Calculated properties

crystal	symmetry	functional	result	measured
ordered Rb₀.₂₅K₀.₂₅Li₀.₅Cl	I-4	r²SCAN+rVV10	D_calc 2.30 g/cm^3; ΔE vs. competing phases 46 meV/atom; atomization energy per atom 3.44 eV atom⁻¹	-
NaLaCo₂O₆	P2₁	r²SCAN	formation energy -1.8 eV atom⁻¹	-
Ti₂VCl₆	C2/m	r²SCAN+U+rVV10	formation energy -1.8 eV atom⁻¹	-
Cu₂BeSiS₄	I-4	r²SCAN	formation energy -0.7 eV atom⁻¹	-
Lu2ReO5	C2/m	r²SCAN	D_calc 10.10 g/cm^3; ΔE vs. competing phases 11 meV/atom; atomization energy per atom 6.84 eV atom⁻¹	-
CsRb₂TaTe₅	P2₁	r²SCAN+rVV10	formation energy -0.9 eV atom⁻¹	-
TlSr2I5	Cc	GGA-PBE	volume per atom 50 Å³ per atom	-
NaSb	P2₁/c	HSE	calculated bandgap 0.9 eV	band gap 0.82 eV
NaSrAs	P-62m	r²SCAN	D_calc 3.80 g/cm^3; ΔE vs. competing phases -82 meV/atom; atomization energy per atom 2.98 eV atom⁻¹	-
Ba3Bi2TeO9	C2	r²SCAN	volume per atom 17 Å³ per atom	Ba3Bi2TeO9 (P-3c1): volume 16.41 Å³/atom (diffraction)
Rb₉V₂P₄F₅	Cmme	r²SCAN	formation energy -1.7 eV atom⁻¹	-
K₃Fe₄S₆	C2/m	PET-OMat, harmonic (on a structure that the potential relaxed and DFT didn't)	lowest zone-center optical phonon frequency (MLIP, imaginary shown as negative) 59 cm-1; MLIP highest zone-center phonon frequency without the non-analytical correction 358 cm-1; minimum phonon frequency over cell-doubling q-points with a machine-learned interatomic potential (negative values denote imaginary frequencies) 41 cm-1; wavenumber of the largest imaginary mode from a machine-learned force field (written as negative, 0 if absent) 0 cm-1; maximum phonon frequency (machine-learning potential) 374 cm-1; ⟨ωph⟩ (ML potential) 187 cm-1	-
CrVO4-type AlPO₄	-	GGA-PBE	formation energy -2.5 eV atom⁻¹	AlPO4 (P3221): formation enthalpy -1734 kJ/mol (298.15 K, HF solution calorimetry of Juza et al.)
Ba₂LaAl₂NbO₉	P-3m1	HSE	calculated minimum direct energy gap 4.44 eV	-
K₃Nb₅O₁₀	Amm2	GGA-PBEsol	D_calc 4.95 g/cm^3; electronic DOS g(EF) 0.32 per eV per atom	-
Cs₂AcBr₅	C2/c	r²SCAN+rVV10	D_calc 4.45 g/cm^3; ΔE vs. competing phases 40 meV/atom; atomization energy per atom 3.81 eV atom⁻¹	-
MnFeCu	P4/nmm	r²SCAN	formation energy 0.0 eV atom⁻¹	-
Re₅Si₃	I4/mcm	r²SCAN	volume per atom 14 Å³ per atom	-
NaCa₅Fe₄O₁₀	C2	r²SCAN+U	volume per atom 12 Å³ per atom	-
Cu2MgO4	I41/a	r²SCAN	D_calc 5.33 g/cm^3; ΔE vs. competing phases 11 meV/atom; atomization energy per atom 4.27 eV atom⁻¹	-
ScZr₈Cd	P2₁/m	r²SCAN	maximum atomic magnetic moment μ_max 0.26 Bohr magnetons; saturation magnetization 0.05 T; modulus of the electron spin polarization P(EF) 21 %; FM stabilisation energy against the most favourable competing order 1 meV per magnetic atom	-
CsCl-type RhIn	Pm-3m	the RPA on formation and cohesion (on PBEsol's orbitals)	RPA atomization energy per atom 4.39 eV atom⁻¹	-
La₃CoO₆	Cmc2₁	r²SCAN+U	calculated bandgap 2.0 eV	-
Ni2PdSe3	P63/mcm	r²SCAN linear response	Weiss temperature from linear-response exchange parameters -436 K	-